SevenNet-l3i5 (machine-learned potential) gives wurtzite AlP (P63mc) a volume of 20.9 Å³/atom.
r²SCAN+rVV10 gives ordered Hf0.5Zr0.5Ge0.5Si0.5O4 (I-4) a volume of 10.0 Å³/atom.
LDA gives InGaSe2 (P-3m1) a volume of 26.0 Å³/atom.
r²SCAN predicts that Sc3Al2InN6 (Cm) has a volume of 10.7 Å³/atom.
PBEsol predicts that In2AlP2Sb (Imm2) has a volume of 26.4 Å³/atom.
r²SCAN predicts that ordered Sn0.5Ge0.5Te (Cm) has a volume of 30.5 Å³/atom.
PBEsol gives YSc2AlN4 (I4/mmm) a volume of 11.4 Å³/atom.
Vashishta (force field) predicts that SiO2 (Cc) has a volume of 14.4 Å³/atom. In the lab, it shows a volume of 14.65 Å³/atom (diffraction).